DFT (LDA) gives a (0 0 1)-oriented surface of monoclinic lanthanum gallium nitride La2GaN3 in C2/c, no. 15 (5.9 Å thick film) a computed bandgap energy of 1.37 eV.
DFT (r2SCAN) gives the (001) surface of CdZnGe2O6 in C2/c (10.6 Å film) a computed bandgap energy of 2.22 eV.
HSE12 predicts that rhombohedral cobalt silver palladium antimonide Co3AgPd2Sb6 in R-3, no. 148 has a computed bandgap energy of 0.00 eV.
DFT (PBEsol) gives a (1 1 0)-oriented surface of tetragonal Mg-Au-Ga compound Mg4Au3Ga in P4/mmm, no. 123 (4.6 Å thick film) a computed bandgap energy of 0.00 eV.
HISS+SOC predicts that tetragonal vanadium hafnium tantalum carbide VHfTaC3 in I4mm, no. 107 has a computed bandgap energy of 0.00 eV.
HSE12s predicts that a (1 0 0)-oriented surface of orthorhombic Al3GaBAs5 in Imm2, no. 44 (7.7 Å thick film) has a computed bandgap energy of 1.09 eV.
DFT (PBEsol) predicts that cubic Rb-Ba-Hg-Bi compound RbBaHgBi in F-43m, no. 216 has a computed bandgap energy of 0.61 eV.
PBEsol+DMFT predicts that a (10-10)-oriented surface of hexagonal strontium nickel oxide SrNiO3 in P63mc, no. 186 (4.6 Å thick film) has a computed bandgap energy of 1.72 eV.
Measurements on bulk PbHfO3 (perovskite, Pbam) find a band gap of 3.4 eV (optical measurement). TASK predicts that a (0 1 0)-oriented surface of monoclinic lead hafnium oxide PbHfO3 in P21/m, no. 11 (5.1 Å thick film) has a computed bandgap energy of 4.64 eV.
HISS+SOC gives triclinic RbSb2Se4 in P-1, no. 2 a computed bandgap energy of 1.99 eV.
HSEsol predicts that a (10-11)-oriented surface of hexagonal Hf-Cu compound HfCu2 in P6/mmm, no. 191 (6.7 Å thick film) has a computed bandgap energy of 0.00 eV.
DFT (r2SCAN) gives a (11-20)-oriented surface of rhombohedral Ru-Ni compound Ru5Ni2 in R-3m, no. 166 (6.6 Å thick film) a computed bandgap energy of 0.00 eV.
When bulk MgO (rock-salt, Fm-3m) is measured, the band gap is 8.0 eV (approximate value). SCAN predicts that a (11-20)-oriented surface of hexagonal magnesium oxide MgO in P63mc, no. 186 (8.1 Å thick film) has a computed bandgap energy of 3.49 eV.
MS-PBEl gives Ca2SrFeO6 in I4/m a computed bandgap energy of 0.00 eV.
DFT (PBEsol) gives a (0 1 0)-oriented surface of triclinic RbSbF3Br in P-1, no. 2 (6.8 Å thick film) a computed bandgap energy of 3.82 eV.
DFT (PBEsol) predicts that a (11-20)-oriented surface of trigonal lithium chromium selenide LiCrSe2 in P-3m1, no. 164 (10.9 Å thick film) has a computed bandgap energy of 0.00 eV.
DFT (r2SCAN) gives a (11-20)-oriented surface of trigonal indium tin antimonide InSnSb in P3m1, no. 156 (4.3 Å thick film) a computed bandgap energy of 0.00 eV.
hybrid DFT (HSE06) predicts that a (1 0 1)-oriented surface of tetragonal Hf-Fe-Rh compound Hf3FeRh2 in P4/mmm, no. 123 (11.9 Å thick film) has a computed bandgap energy of 0.00 eV.
PBEsol+DMFT predicts that the (101) surface of Mg2TiAu3 in P4/mmm (12.1 Å film) has a computed bandgap energy of 0.00 eV.
Experimentally, BaGe2 (orthorhombic, Pnma) has a band gap of 1.0 eV. hybrid DFT (HSE06) predicts that hexagonal barium germanide BaGe2 in P6/mmm, no. 191 has a computed bandgap energy of 0.00 eV.
DFT (r2SCAN) gives Au7CdInGa2 in C2 (remark: doubtful: it relaxed to a cell whose proportions differ from the given one's by over 8%) a computed bandgap energy of 0.00 eV.
optPBE-vdW predicts that Ba2Bi2O2Te3 in C2/m has a computed bandgap energy of 1.24 eV.
PBE0-1/3 predicts that monoclinic RaLi2GeTeSe3 in Cm, no. 8 has a computed bandgap energy of 3.25 eV.
PBEsol+DMFT predicts that a (1 0 1)-oriented surface of tetragonal Ca-Pd-Au compound CaPd2Au4 in I4/mmm, no. 139 (8.4 Å thick film) has a computed bandgap energy of 0.00 eV.
HISS gives a (110) film of Hf5RuRh4 (about 9 Å thick, with Ni for the outermost Rh) a computed bandgap energy of 0.00 eV.
WC gives a (10-10)-oriented surface of hexagonal Nb-V compound NbV2 in P63/mmc, no. 194 (4.4 Å thick film) a computed bandgap energy of 0.00 eV.
DFT (r2SCAN) gives a (11-20)-oriented surface of hexagonal calcium gold arsenide CaAuAs in P63mc, no. 186 (6.6 Å thick film) a computed bandgap energy of 1.35 eV.
DFT (r2SCAN) predicts that a (0 0 1)-oriented surface of orthorhombic zirconium nickel silicide ZrNiSi2 in Cmcm, no. 63 (13.4 Å thick film) has a computed bandgap energy of 0.00 eV.
HISS+SOC predicts that monoclinic Pt4ZrS5Se5 in Cm, no. 8 has a computed bandgap energy of 1.25 eV.
hybrid DFT (HSE06) predicts that Ba3Ag4Sn2 in C2/m has a computed bandgap energy of 0.00 eV.
DFT (PBEsol) gives Rh4Pt in I4/m a computed bandgap energy of 0.00 eV.
DFT (PBEsol) gives hexagonal Mg-Gd-Ag compound MgGdAg in P-62m, no. 189 (remark: not the ground state) a computed bandgap energy of 0.00 eV.